Formula, Space group, System, Theory, Remark, Result, lab value
monoclinic Al6AsSb5(100), "C2, no. 5", 12.9 Å film, HSE12, -, calculated minimum direct band gap 1.505 eV, -
tetragonal Zr2AuAg, "P4/mmm, no. 123", "neutral Zr vacancy, 32-atom cell, from the pure elements", HSE06, doubtful: it includes the strain energy of another functional's geometry, E_form 1.65 eV, -
orthorhombic NbNi2(001), "Cmcm, no. 63", 11.0 Å film, vdW-DF3-opt1, -, WF 4.80 eV, -
monazite-type SrSeO4(001), -, 10.4 Å film, r²SCAN, -, valence band maximum below the vacuum level 7.73 eV, -
rhombohedral RuIrNi2Al4, "R-3m, no. 166", "neutral Ir vacancy, 32-atom cell, from the pure elements", LDA, doubtful: it includes the strain energy of another functional's geometry, E_form 1.65 eV, -
tetragonal Zr3TiNb2Sb2, "I4mm, no. 107", -, N12, -, E_form -0.45 eV atom⁻¹, -
rhombohedral Ga3AlN2P2(11-20), "R3m, no. 160", 5.3 Å film, HSE06, -, calculated bandgap energy 1.57 eV, -
Ge3Si11, Cm, "neutral Si vacancy (site 2 of 11), 28-atom cell, Si-rich", PBEsol, -, E_form 3.42 eV, -
monoclinic CdZn3Se2Te2(010), "Cm, no. 8", 8.4 Å film, HSE06, -, CBM depth below vacuum 3.46 eV, -
Sr2CoGe2O7, P-421m, "neutral O vacancy (next to 2 Ge), 48-atom cell", HSE06, -, calculated maximum gap around the Fermi energy 3.692 eV; calculated highest occupied to lowest unoccupied eigenvalue gap 3.692 eV; net spin magnetization integrated over the cell 12 μB; maximum spin magnetic moment on a single atom 2.608 μB, -
monoclinic Ta10W(001), "C2/m, no. 12", 18.5 Å film, r²SCAN, -, calculated bandgap energy 0.00 eV, -
orthorhombic H2HgNCl, "Pmma, no. 51", "neutral N vacancy, 40-atom cell, from the pure elements", r2SCAN+D3(BJ), doubtful: it includes the strain energy of another functional's geometry, E_form 3.08 eV, -
1T-ZrTe2, "P-3m1, no. 164", "Sb substitutional on Zr, 1 in 9", r2SCAN+rVV10, doubtful: it includes the strain energy of another functional's geometry, energy of substitution 3.26 eV, -
orthorhombic CoNi2Te2(010), "Ibam, no. 72", 10.4 Å film, r2SCAN+rVV10, -, "near-Fermi-level density of states (DOS, window half-width ≈ 0.2 eV) 0.679 states/eV per atom", -
rhombohedral Al2B3P4As, "R3m, no. 160", -, r2SCAN+D4, -, electron effective mass m* 0.40 mₑ, -
monoclinic LiSc2RuO6, "P2_1/c, no. 14", -, r²SCAN, not the ground state, maximum spin magnetic moment on a single atom 1.754 μB, -
monoclinic Ni6Cu4Sn3Bi, "Cm, no. 8", "Ga substitutional on Sn (8-fold site), 1 in 9", HSE06, -, energy of substitution -0.46 eV, -
Mn3FeNi2, P4/mmm, -, r²SCAN, doubtful: it relaxed to a cell whose proportions differ from the given one's by over 8%, "near-Fermi-level density of states (DOS, window half-width ≈ 0.2 eV) 0.431 states/eV per atom; electron spin polarization in an energy window around E_F -34.07 %; G_Hill 81.92 GPa; Young's modulus E in the Hill approximation 204.0 GPa; elastic stiffness c11 231.3 GPa; elastic stiffness c12 88.94 GPa", -
hexagonal Hf4AlC2Te(11-20), "P-6m2, no. 187", 6.7 Å film, r²SCAN, -, "near-Fermi-level density of states (DOS, window half-width ≈ 0.2 eV) 0.562 states/eV per atom", -
GdAlO3 perovskite, "Pnma, no. 62", -, PBEsol+SOC, doubtful, maximum spin magnetic moment on a single atom 6.743 μB; largest magnitude of the atomic orbital moment μ_L 0.015 μB, "ordered moment = 6.1 μB (for Gd, below 0.83 of the Néel temperature, neutron diffraction)"
tetragonal La2Ag3CuAl4, "P-4m2, no. 115", "neutral Cu-on-Ag antisite defect (4-fold site), 40-atom cell, from the pure elements", HSE06, doubtful: it includes the strain energy of another functional's geometry, E_form -0.13 eV, -
rhombohedral Ba2BiTaO6, "R-3, no. 148", "La substitutional on Ta, 1 in 4", r²SCAN, -, calculated maximum gap around the Fermi energy 1.964 eV; calculated highest occupied to lowest unoccupied eigenvalue gap 0.000 eV, "Ba2BiTaO6 (R-3): band gap = 3.2 eV (film, 40 nm, optical absorption)"
hexagonal Ti2Al(10-10), "P-62m, no. 189", 13.0 Å film, SG4, -, WF 3.36 eV, -
InTaOBr4, P1, "neutral H interstitial, 28-atom cell, from the pure elements", PET-OMAD-S (machine-learned potential), doubtful: it includes the strain energy of another functional's geometry, E_form 0.48 eV, -
Ti2MoGe2, P4/mbm, "(100) surface, 13.2 Å film", HSE12, doubtful: it includes the strain energy of another functional's geometry, surface energy γ 2.57 J m⁻², -
orthorhombic Au6Ag2Ge, "Cmmm, no. 65", -, r2SCAN+SOC, -, E_form 0.04 eV atom⁻¹, -
monoclinic Mn2SbVO6(010), "P2_1/c, no. 14", 5.4 Å film, r²SCAN, not the ground state, calculated bandgap energy 1.62 eV, -
tetragonal Si2C, "I4_1/amd, no. 141", "N substitutional on C, 1 in 10", PBEsol, -, energy of substitution -0.06 eV, -
hexagonal YAuSi(11-20), "P6_3mc, no. 186", 4.3 Å film, PBEsol, -, CBM depth below vacuum 4.04 eV, -
monoclinic Fe3CoRh4As8, "Cm, no. 8", -, r²SCAN, -, "near-Fermi-level density of states (DOS, window half-width ≈ 0.4 eV) 0.362 states/eV per atom; CoRhAs2–FeRhAs2 mixing energy (Pmn21 endmembers as reference) -7.370 meV per atom", -
rhombohedral Co2MoSi3(11-20), "R3m, no. 160", 7.6 Å film, r²SCAN, doubtful: it includes the strain energy of another functional's geometry, surface energy γ 2.33 J m⁻², -
orthorhombic PtAu3, "Pmm2, no. 25", "Pd substitutional on Au (site 1 of 3), 1 in 24", HSE06, -, energy of substitution -0.34 eV, -